Simulation summary

Task: estimate the r²SCAN result for TaPSe (Immm).
Answer: wavenumber of the lowest-lying optical phonon at the Brillouin zone centre (negative if imaginary) 108.6 cm^-1

Task: estimate the rVV10 result for FeGa$_2$S$_4$ (P$\bar{3}$m1).
Answer: a 3.624 angstrom, c-axis lattice parameter 11.90 angstrom, ρ 3.969 g/cm3 and average nearest-neighbor distance ⟨d$_{NN}$⟩ 2.303 angstrom
As measured, it has a = 3.654, c = 12.056 Å (diffraction).

Q: What does SevenNet-0 (machine-learned potential) give for Li$_2$TlRhO$_4$ (P2/m)?
A: The bulk modulus K is 100 GPa.

Task: estimate the GGA-PBEsol result for WIr$_2$In (P4/mmm).
Answer: wavenumber of the lowest-lying optical phonon at the Brillouin zone centre (negative if imaginary) 99.14 cm^-1, basal-plane ρ$_e$-ph at room temperature 11.31 μΩ-cm, c-axis resistivity due to electron-phonon scattering at room temperature 8.975 μΩ-cm, electron-phonon coupling constant λ 0.399 and electron mean free path (EMFP) at room temperature 10.79 nm

Q: What does r²SCAN+rVV10 give for ZrNi2Si2 (I4/mmm)?
A: The volume is 13.5 Å^3/atom.
Experiment gives it a volume of 13.61 Å³/atom (diffraction).

Task: estimate the MACE-MPA-0 (machine-learned potential) result for CdMg3ZnSTe4 (Cm).
Answer: S-wave velocity of the polycrystalline material 1.898 km/s and Debye characteristic temperature from elastic data 200.4 K

Task: estimate the GGA-PBEsol result for Rb$_2$YScS$_4$ (P2/m).
Answer: ε(0) 13.9

Task: estimate the GGA-PBEsol result for ordered Al$_{0.25}$In$_{0.75}$Se (Pm$\bar{3}$m).
Answer: DOS near E$_F$ (about ±0.4 eV) 0.463 states/eV per atom, VRH shear modulus G 11.80 GPa, Young's modulus E in the Hill approximation 33.27 GPa, maximum phonon frequency at Γ (simulation cell) 153.7 cm^-1, ν$_H$ 0.410 and polycrystalline longitudinal elastic wave velocity v$_l$ 3.568 km/s

Q: What does SevenNet-0 (machine-learned potential) give for Nb$_8$Mn (I4/mmm)?
A: The elastic stiffness coefficient c$_{44}$ is 22.19 GPa, the ν$_H$ is 0.439, the polycrystalline longitudinal elastic wave velocity v$_l$ is 4.968 km/s, the S-wave velocity of the polycrystalline material is 1.639 km/s and the Debye characteristic temperature from elastic data is 213.7 K.

Q: What does r²SCAN give for TiGeO$_4$ (I$\bar{4}$m2) (+2% biaxial strain in the (001) plane)?
A: The a is 3.783 angstrom, the c-axis lattice parameter is 9.421 angstrom, the ρ is 4.546 g/cm3, the average nearest-neighbor distance ⟨d$_{NN}$⟩ is 1.903 angstrom, the shortest bond length from Ti to its first coordination sphere is 1.953 angstrom and the longest center-to-vertex distance in the Ti coordination polyhedron is 1.985 angstrom.

Task: estimate the MACE-MPA-0 (machine-learned potential) result for K3H2F (Immm) (at 1.5 GPa).
Answer: wavenumber of the lowest-lying optical phonon at the Brillouin zone centre (negative if imaginary) 97.42 cm^-1

Q: What does LDA give for Lu$_2$FeZnO$_6$ (R$\bar{3}$)?
A: The magnetization M is 0.20 μB/atom.

Task: estimate the HSE result for Ag$_2$Te$_3$Mo$_3$O$_{16}$ (C2).
Answer: calculated lowest direct band-gap energy E$_{dir}$ 3.392 eV
In the lab, it shows a band gap of 2.85 eV.

Q: What does SCAN+rVV10 give for BaRu$_2$Sn (R$\bar{3}$m)?
A: The DOS near E$_F$ (about ±0.2 eV) is 0.549 states/eV per atom, the avg. Fermi velocity v$_F$ is 4.294 10⁵ m/s, the degree of spin polarisation around E$_F$ is 36.81 % and the maximum local spin moment is 0.760 Bohr magnetons.

Task: estimate the r²SCAN result for ZrTi$_2$S$_5$Se (Cm) (remark: doubtful: it includes the strain energy of another functional's geometry).
Answer: enthalpy of formation -1.56 eV per atom

Task: estimate the LDA result for RbPbIrH6 (F-43m).
Answer: orientationally averaged effective hole mass (harmonic average) 0.953 m_e